formula, symmetry, case, theory, remark, result, experiment
rutile iridium oxide, -, at 6 GPa, LDA, -, density of states N(E) averaged over approximately E_F ± 0.2 eV 0.441 states/eV per atom, -
B2 HfRu, Pm-3m, -, PBEsol+SOC, -, density of states N(E) averaged over approximately E_F ± 0.2 eV 0.225 states/eV per atom; average v_F 6.706 10⁵ m/s, -
AlCu, P213, -, PBEsol, doubtful, density of states N(E) averaged over approximately E_F ± 0.2 eV 0.214 states/eV per atom, -
ordered Ga0.5Al0.5Sb, R-3m, -, LAK, -, density of states N(E) averaged over approximately E_F ± 0.2 eV 0.484 states/eV per atom; average v_F 9.596 10⁵ m/s, -
α-Ti, P63/mmc, -, AM05, -, density of states N(E) averaged over approximately E_F ± 0.2 eV 1.067 states/eV per atom; average v_F 2.752 10⁵ m/s, -
β-molybdenum monoboride, -, -, RPBE, -, density of states N(E) averaged over approximately E_F ± 0.2 eV 0.469 states/eV per atom; average v_F 5.590 10⁵ m/s, -
cubic magnesium stannide, -, "+3% biaxial strain in the (001) plane, other dimensions held", PBE+SOC, -, density of states N(E) averaged over approximately E_F ± 0.2 eV 0.107 states/eV per atom, -
β-lithium aluminide, -, "+3% uniaxial strain along [111], other dimensions held", r2SCAN, -, "density of states N(E) averaged over approximately E_F ± 0.2 eV 0.137 states/eV per atom; Drude plasma energy ħω_p averaged over directions 2.719 eV; ħω_p,c 3.211 eV; direction-averaged ρλ 43.52 10⁻¹⁶ Ω m²; product of resistivity and electron mean free path in the ab plane 56.58 10⁻¹⁶ Ω m²; ρ_0 × λ (∥ c) 29.77 10⁻¹⁶ Ω m²", -
WTiN2, P-6m2, on the lattice of HfWN2, WC, -, density of states N(E) averaged over approximately E_F ± 0.2 eV 0.148 states/eV per atom, -
Nb4CN2, I4/mmm, -, LDA, -, density of states N(E) averaged over approximately E_F ± 0.2 eV 0.471 states/eV per atom, -
W (tungsten), -, "+2% biaxial strain in the (111) plane, other dimensions held", r2SCAN, -, "density of states N(E) averaged over approximately E_F ± 0.2 eV 0.391 states/eV per atom; average v_F 8.150 10⁵ m/s; Drude plasma energy ħω_p averaged over directions 7.120 eV; Drude plasma frequency for light polarized in the basal plane 7.094 eV; ħω_p,c 7.172 eV; direction-averaged ρλ 9.585 10⁻¹⁶ Ω m²", "W (Im-3m): product of resistivity and mean free path = 10.1 10⁻¹⁶ Ω m² (film, by Fuchs' model, Fuchs-Sondheimer fit of resistivity against thickness); unstrained W (Im-3m): plasma energy = 6.2 eV (295 K, Drude fit), plasma energy = 6.41 eV (Drude fit by eye to infrared optical constants)"
InCu2Hf, Fm-3m, -, PBEsol, -, density of states N(E) averaged over approximately E_F ± 0.2 eV 0.323 states/eV per atom; average v_F 7.278 10⁵ m/s; G_H 56.03 GPa; modulus of elasticity (Hill average) 148.1 GPa; elastic stiffness coefficient c11 181.0 GPa; elastic stiffness coefficient c12 117.3 GPa, -